DFT results

[PBEsol+D3] InGaAlN3 in P21, (100) surface, 9.8 Å film: calculated E_gap = 1.38 eV
[AM05] HfSnO4 in No. 65: calculated E_gap = 1.91 eV
[WC] Sb2Se3, freestanding sheet: calculated E_gap = 0.49 eV
[DFT (PBE)] ZrCS(010) slab in No. 12, 5.4 Å film: calculated E_gap = 0.00 eV
[rev-vdW-DF2] Ge2SSe in No. 26, freestanding sheet, 3 layers: calculated E_gap = 0.93 eV [lab value: bulk Ge2SSe (alloy, Pnma): band gap = 1.38 eV (polarised absorption and photoreflectance)]
[DFT (PBEsol)] InGaAl2N4(010) slab in No. 8, 4.8 Å film: calculated E_gap = 1.12 eV
[DFT (PBE)] IrCu2Al3(100) slab in No. 65, 4.2 Å film: calculated E_gap = 0.00 eV
[HSE06@PBE] YAl2GaN4 in P2/m: calculated E_gap = 1.89 eV
[PBE0@PBE] GaAlO3 in No. 148: calculated E_gap = 6.62 eV [lab value: GaAlO3 (alloy, R-3c): band gap = 6.45 eV (film, XPS energy-loss onset)]
[r2SCAN meta-GGA] CoAuSi2 in Pmn21, (100) surface, 5.2 Å film: calculated E_gap = 0.00 eV
[LAK] HfWO4 in No. 4: calculated E_gap = 0.00 eV
[WC] cubic MgRbF3: calculated E_gap = 6.78 eV
[DFT (PBEsol)] S-phase MgCuAl2(010) slab, 9.2 Å film: calculated E_gap = 0.00 eV
[TASK] SiSe2 in No. 152: calculated E_gap = 2.41 eV [lab value: SiSe2 (phase not stated): band gap = 2.4 eV]
[DFT (PBE)] TaVH(010) slab in No. 43, 4.5 Å film: calculated E_gap = 0.00 eV
[rev-vdW-DF2] PbSnO2 in No. 99, freestanding sheet, 2 layers: calculated E_gap = 1.09 eV